Computed values

When GaInO3 (R32) is calculated with DFT-PBEsol, the volume is 11 A^3/atom. Measurements on GaInO3 (P63/mmc) find a volume of 11.42 Å³/atom (diffraction).
When Sr2LaTaAs4 (C2/m) (+1% uniaxial deformation along [010]) is calculated with PET-MAD-S 1.6 (machine-learned potential), the volume is 26 A^3/atom.